First-principles data

## ZrTa4W3C8 (zirconium tantalum tungsten carbide) in R3m
DFT-PBEsol results
N(E) within ~0.4 eV of EF: 0.380 states/eV per atom

## MgCd2S3 (magnesium cadmium sulfide) in P63mc, biaxial ε∥ = -1%, (10-10) plane
DFT-PBE results
c lattice constant: 19.98 Å
ρ_calc: 3.848 g cm⁻³
mean nearest-neighbour distance: 2.507 Å
distance from sulfur to the closest atom in its first coordination shell: 2.457 Å
maximum distance from S to its first-shell neighbors: 2.562 Å
strain along the (10-10) plane normal: 1.054 %

## Mg6GaSb in Pmm2
PET-OMAD-S (machine-learned potential) results
lowest zone-center optical phonon frequency (negative if imaginary): 63.51 cm^-1

## Co-Cu-Al compound CoCuAl2 in Fm-3m
DFT (r2SCAN) results
B0: 165 GPa

## Co4GeSn in P-6m2
optB86b-vdW results
N(E) within ~0.2 eV of EF: 1.408 states/eV per atom
spin polarization near EF: -48.87 %
largest single-site spin moment (m_max): 0.810 μ_B

## Mg4S2SeTe in P3m1, (0001)-plane biaxial strain: -4.5%, cell clamped out of plane
GW (G₀W₀@PBE) results
calculated min. direct gap: 2.474 eV

## fcc cobalt
DFT-PBE results
N(E) within ~0.2 eV of EF: 1.164 states/eV per atom
average band velocity magnitude at EF: 3.775 10⁵ m/s
spin polarization near EF: -73.91 %
GH: 105.2 GPa
Hill Young's modulus EH: 271.1 GPa
elastic tensor component C11: 297.0 GPa
experiment: Young's modulus = 199.7 GPa (β (fcc), 298 K), C11 = 225 GPa (298 K); Co (hcp (A3), P63/mmc): shear modulus = 79.92 GPa

## La2YAl3O9 (lanthanum yttrium aluminum oxide) in Cmmm
SevenNet-0 (machine-learned potential) results
ΔEf: -3.3 eV per atom

## ordered Zr0.25Hf0.75O2 in Cmmm
MACE-MPA-0 (machine-learned potential) results
V/N: 13 A^3/atom

## TiHf2CN2 in P3m1, biaxial ε∥ = -0.5%, (11-20) plane
SevenNet-l3i5 (machine-learned potential) results
strain energy: 0.758 meV atom⁻¹
mean biaxial stress (tension positive): -2.151 GPa

## tetragonal scheelite NaO4I, biaxial ε∥ = +1.5%, (001) plane
GLLB-SC results
calculated bandgap energy: 4.6 eV

## MnCo3PbSi3 (manganese cobalt lead silicide) in R3
DFT (LDA) results
N(E) within ~0.2 eV of EF: 0.676 states/eV per atom
spin polarization near EF: -45.37 %
largest single-site spin moment (m_max): 1.303 μ_B

## Al2Ga2SbAs3 in P-4m2
SCAN results
ΔEf: -0.4 eV per atom

## Cs2Pb2F3Br3 in Pmm2
SevenNet-l3i5 (machine-learned potential) results
remark: without LO-TO splitting
top zone-centre optical mode: 343 cm^-1

## Na6SbBi in P-6m2, under uniaxial strain of +2% in the [0001] direction
PBE0 results
calculated min. direct gap: 1.126 eV

## PtZrTiS6 (platinum zirconium titanium sulfide), isolated sheet, +3% equibiaxial in-plane strain
hybrid DFT (HSE06) results
ionization potential (IP): 7.0 eV

## BO2N, isolated sheet, +0.5% in-plane uniaxial strain perpendicular to the shortest lattice vector
SevenNet-0 (machine-learned potential) results
remark: without LO-TO splitting
top zone-centre optical mode: 1041 cm^-1

## MnCl2 (manganese(II) chloride) in C2/m
rVV10 results
largest single-site spin moment (m_max): 4.340 μ_B

## half-Heusler SnAuMg
PBEsol+SOC results
N(E) within ~0.2 eV of EF: 0.339 states/eV per atom
average band velocity magnitude at EF: 9.625 10⁵ m/s

## MgCd2Zn3Se6 in P31m, +1.2% uniaxial strain along [1-100]
DFT-PBEsol results
electron effective mass: 0.10 m_0

## Al4SeS3 in P-3m1, P-3m1 order with 17% unlike pairs
RPBE+D3 results
directionally averaged hole effective mass (harmonic mean): 0.647 m_0
total-energy difference E − E(ordered P3m1): 0.005 meV atom⁻¹

## In2GaAlN4 (indium gallium aluminum nitride) in Pc, biaxial ε∥ = -1.6%, (001) plane
DFT-PBEsol results
lattice parameter along the a axis: 5.627 Å
b-axis lattice constant: 6.578 Å
c lattice constant: 5.752 Å
ρ_calc: 6.271 g cm⁻³
mean nearest-neighbour distance: 1.957 Å
distance from nitrogen to the closest atom in its first coordination shell: 1.881 Å

## ordered CuS0.5Se0.5 in P3m1, under uniaxial strain of -1.5% in the [11-20] direction
rev-vdW-DF2 results
N(E) within ~0.4 eV of EF: 0.328 states/eV per atom
strain energy: 0.839 meV atom⁻¹
uniaxial stress σ (positive in tension): -1.010 GPa

## Sc2CdSnO6 (scandium cadmium tin oxide) in P-6m2
PBEsol0 results
calculated bandgap energy: 0.6 eV